Calculated properties

hybrid DFT (HSE06) gives Pb₄MgTeSe₄ [I4/m, no. 87] (on the lattice of Pb4CdTeSe4) a computed minimum direct band gap of 1.589 eV.

hybrid DFT (HSE06) predicts that RuSn₂ [I4/mcm, no. 140] (+1% biaxial strain in the (110) plane) has a computed band gap of 0.00 eV.

DFT (PBEsol) gives Nb₂O₅ [C2/m, no. 12] (+1.6% uniaxial strain along [100]) a static relative permittivity of 30.6. When unstrained Nb2O5 (amorphous) is measured, the static permittivity is 40.

DFT (LDA) predicts that La₂AlInO₆ [R-3, no. 148] has a computed band gap of 4.42 eV.

hybrid DFT (HSE06) predicts that Rb2Zn2OSe2 [C2/m] (+1% uniaxial strain along [100]) has a computed minimum direct band gap of 2.984 eV.

DFT (r2SCAN) predicts that Lu3InC6N12 [R3] has an atomic volume of 14.9 Å³ per atom.

DFT (PBEsol) predicts that kesterite-type MgCu₂SnSe₄ (remark: without LO-TO splitting) has an ω_max(Γ) of 281 cm^-1.

DFT (PBEsol) gives NaAgF₆ [R-3m, no. 166] (at 1.5 GPa) (remark: without LO-TO splitting) an ω_max(Γ) of 621 cm^-1.

PET-OMAD-S (machine-learned potential) gives Zr₂SiN [R-3m, no. 166] an elastic modulus C44 of 60.63 GPa, a Poisson's ratio (Voigt–Reuss–Hill average) of 0.336, a longitudinal acoustic velocity (polycrystalline average) of 6.225 km s⁻¹, a polycrystalline transverse sound velocity of 3.094 km s⁻¹ and a θD from the mean sound velocity of 417.8 K.

rVV10 gives GeSbTe3 [R3m] (-2.4% uniaxial strain along [1-100], other dimensions held) an electronic density of states near the Fermi level (within about 0.2 eV) of 0.576 states/eV per atom, a strain energy of 3.320 meV atom⁻¹ and a uniaxial tensile stress (negative in compression) of -1.488 GPa.

AM05 predicts that V₄Fe₅CoAl₂ [I4/mmm, no. 139] (remark: doubtful: it includes the strain energy of another functional's geometry) has an excess enthalpy over a mechanical mixture of P4/mmm V₂Fe₃Al and P4/mmm V₂Co₃Al of 1.846 meV atom⁻¹.

PET-OMat-S+D3(BJ) (machine-learned potential) predicts that CdZn₃S₂Se₂ [Cmm2, no. 35] has an atomic volume of 22.4 Å³ per atom.

DFT (LDA) gives W₂Rh₂CuAl₃ [P4mm, no. 99] a computed band gap of 0.00 eV.

r2SCAN+D3(BJ) predicts that Sn₂S₂SeTe [P1, no. 1] has an ω_max(Γ) of the simulation cell of 301.8 cm^-1.

DFT (PBEsol) gives KLuS₂ [P-3m1, no. 164] an atomic volume of 24.3 Å³ per atom. Experimentally, KLuS2 (R-3m) has a volume of 24.61 Å³/atom (301 K, diffraction).

DFT (PBEsol) predicts that Nb₄ZnSnC₂ [P-6m2, no. 187] has an E_f of -0.47 eV atom⁻¹.

DFT (r2SCAN) predicts that SrBiBS₄ [C2/m, no. 12] has a unit-cell parameter a of 14.46 Å, a b-axis lattice constant of 6.200 Å, a c-axis lattice parameter of 7.597 Å, a ρ_calc of 4.345 g/cm^3, a mean NN distance of 2.190 Å and a β (conventional cell) of 102.2 °.

sX-LDA predicts that MgAu₂SnSe₃Te [Cm, no. 8] has an atomic volume of 27.3 Å³ per atom.

DFT (r2SCAN) predicts that ordered GaSb₀.₇₅P₀.₂₅ [P-43m, no. 215] (-3% uniaxial strain along [111]) has a min. optical phonon freq. at Γ (imag. as negative) of 62.16 cm^-1.

MACE-MPA-0 (machine-learned potential) predicts that MoNi2P2 [P-3m1] has an atomic volume of 13.0 Å³ per atom.

MACE-MPA-0 (machine-learned potential) gives BeCu₂SnTe₄ [I-4, no. 82] an atomic volume of 27.8 Å³ per atom.

DFT (r2SCAN) predicts that Y3IrNi2 [P4/mmm] (remark: doubtful) has an electronic density of states near the Fermi level (within about 0.2 eV) of 0.559 states/eV per atom.

hybrid DFT (HSE06) gives Ba₂LaO₃F [P4/nmm, no. 129] a computed band gap of 3.92 eV.

DFT (r2SCAN) gives RuPSe [P2₁/c, no. 14] a min. optical phonon freq. at Γ (imag. as negative) of 137.6 cm^-1.